Simulation summary

MgWO4 (I41/a) by PET-MAD-S 1.6 (machine-learned potential) (remark: without LO-TO splitting) → ω<sub>max</sub>(Γ) 922 1/cm; vs measured: MgWO4 (wolframite, P2/c): highest zone-centre phonon 916.8 cm⁻¹ (single crystal, Raman scattering)
MoNb<sub>4</sub>CN<sub>4</sub> (P3m1) by DFT-PBEsol (remark: without LO-TO splitting) → ω<sub>max</sub>(Γ) 690 1/cm
CuAl4GaO8 (R3m) by DFT-PBEsol (remark: without LO-TO splitting) → ω<sub>max</sub>(Γ) 769 1/cm
rhombohedral Sb (R-3m), (10-10) in-plane biaxial strain of +3%, no out-of-plane cell relaxation by hybrid DFT (HSE06) (remark: without LO-TO splitting) → ω<sub>max</sub>(Γ) 166 1/cm; vs measured: unstrained Sb (R-3m): highest zone-centre phonon 150.8 cm⁻¹ (single crystal, 290 K, femtosecond pump-probe reflectivity)
Cr<sub>3</sub>Si (Fm-3m) by DFT (LDA) (remark: without LO-TO splitting) → ω<sub>max</sub>(Γ) 399 1/cm
RbBe<sub>3</sub>ZnPAs<sub>2</sub> (Pmm2) by DFT-PBEsol (remark: without LO-TO splitting) → ω<sub>max</sub>(Γ) 524 1/cm
MgHg<sub>2</sub>Te<sub>3</sub> (Imm2) by DFT (r2SCAN) (remark: without LO-TO splitting) → ω<sub>max</sub>(Γ) 245 1/cm
PbSnSe2 (R3m) by SevenNet-0 (machine-learned potential) (remark: without LO-TO splitting) → ω<sub>max</sub>(Γ) 143 1/cm
LaNiGe2Sn (I4mm) by DFT-PBEsol (remark: without LO-TO splitting) → ω<sub>max</sub>(Γ) 245 1/cm
CuCdI<sub>3</sub> (C2/m) by rVV10 (remark: without LO-TO splitting) → ω<sub>max</sub>(Γ) 167 1/cm
α′-Ag<sub>3</sub>In, +2.25% [001]/[110] shear strain by PET-MAD-S 1.6 (machine-learned potential) (remark: without LO-TO splitting) → ω<sub>max</sub>(Γ) 147 1/cm
FeSi-type RuSi (P213), -3% biaxial strain in the (111) plane, other dimensions held by DFT-PBEsol (remark: without LO-TO splitting) → ω<sub>max</sub>(Γ) 486 1/cm
Be<sub>5</sub>Zr (P6/mmm) by PET-OMAD-S (machine-learned potential) (remark: without LO-TO splitting) → ω<sub>max</sub>(Γ) 695 1/cm
Ga<sub>2</sub>Al<sub>2</sub>PAs<sub>3</sub> (Fmm2), (001) biaxial strain, ε = +0.75% by r2SCAN+D4 (remark: without LO-TO splitting) → ω<sub>max</sub>(Γ) 418 1/cm
CoCuPd<sub>8</sub> (Cmmm) by DFT (r2SCAN) (remark: without LO-TO splitting) → ω<sub>max</sub>(Γ) 236 1/cm
TaVGe (Imma) by DFT-PBEsol (remark: without LO-TO splitting) → ω<sub>max</sub>(Γ) 420 1/cm
CuAlSe<sub>2</sub> (P4<sub>2</sub>/m), (001) in-plane biaxial strain of +2.25%, no out-of-plane cell relaxation by DFT (r2SCAN) (remark: without LO-TO splitting) → ω<sub>max</sub>(Γ) 434 1/cm
MgGa<sub>4</sub>P<sub>4</sub>S (R3m), in the unit cell of CdGa<sub>4</sub>P<sub>4</sub>S by DFT-PBEsol (remark: without LO-TO splitting) → ω<sub>max</sub>(Γ) 396 1/cm
IrC (P6<sub>3</sub>/mmc), in the unit cell of IrB by MACE-MPA-0 (machine-learned potential) (remark: without LO-TO splitting) → ω<sub>max</sub>(Γ) 86 1/cm
Cs<sub>2</sub>AuCl (P4/mmm) by hybrid DFT (HSE06) (remark: without LO-TO splitting) → ω<sub>max</sub>(Γ) 100 1/cm
In<sub>6</sub>PSb<sub>5</sub> (C222) by GAM (remark: without LO-TO splitting) → ω<sub>max</sub>(Γ) 248 1/cm
Ti<sub>3</sub>C<sub>2</sub>N (P-3m1), +0.8% strain applied along the [1-100] axis by DFT (r2SCAN) (remark: without LO-TO splitting) → ω<sub>max</sub>(Γ) 699 1/cm
TiFe<sub>2</sub>Sn (Fm-3m), in the unit cell of TiRu<sub>2</sub>Sn by DFT (r2SCAN) (remark: doubtful; without LO-TO splitting) → ω<sub>max</sub>(Γ) 226 1/cm
wurtzite ZnO (P6<sub>3</sub>mc), (10-10) biaxial strain, ε = -1.2% by DFT (LDA) (remark: without LO-TO splitting) → ω<sub>max</sub>(Γ) 558 1/cm; vs measured: ZnO (P63mc): highest zone-centre phonon 552 cm⁻¹ (the silent B1 mode, at 10 K, by inelastic neutron scattering, on a single crystal)